DFT results

We ran DFT (PBEsol) on the indium gallium antimonide In4GaSb5 (Imm2, No. 44) (+1.2% (001) biaxial strain) and found that its atomic volume is 33.7 A^3/atom.

We ran SevenNet-l3i5 (machine-learned potential) on C40 CrSi2 (P6222) and found that its atomic volume is 11.9 A^3/atom. When it is measured, the volume is 12.02 Å³/atom (diffraction).

When the manganese zinc gallium germanide Mn4Zn3GaGe4 (Amm2, No. 38) is calculated with DFT (PBEsol), the atomic volume is 14.2 A^3/atom.

We ran DFT (PBEsol) on SiC (P-6m2, No. 187) and found that its atomic volume is 9.0 A^3/atom. Experimentally, SiC (R3m) has a volume of 10.33 Å³/atom (diffraction).

We ran DFT (PBEsol) on the Ta-In compound Ta3In (P4/mmm, No. 123) and found that its atomic volume is 18.4 A^3/atom.

We ran WC on the sodium rubidium nitride NaRb2N (C2, No. 5) and found that its atomic volume is 29.4 A^3/atom.

We ran DFT (PBEsol) on the zinc rhodium oxide ZnRh2O4 (Fd-3m, No. 227) and found that its atomic volume is 10.9 A^3/atom. As measured, it has a volume of 11.12 Å³/atom (diffraction).

We ran SevenNet-0+D3(BJ) (machine-learned potential) on Ga6N5As (P31m, No. 157) and found that its atomic volume is 13.1 A^3/atom.

We ran DFT (LDA) on the strontium ruthenium gallium arsenide SrRu2GaAs (I4mm, No. 107) and found that its atomic volume is 18.3 A^3/atom.

When the scandium indium nitride Sc2InN3 (I4/mmm, No. 139) (+2.25% (001) biaxial strain) is calculated with PET-MAD-S 1.6 (machine-learned potential), the atomic volume is 12.1 A^3/atom.

When the Y-Ag-In compound YAg2In (I4/mmm, No. 139) is calculated with TM, the atomic volume is 20.5 A^3/atom. In the lab, YAg2In (Fm-3m) shows a volume of 20.66 Å³/atom (diffraction).

We ran DFT (r2SCAN) on the Mg-Sc-Zr compound MgScZr (P3m1, No. 156) and found that its atomic volume is 23.7 A^3/atom.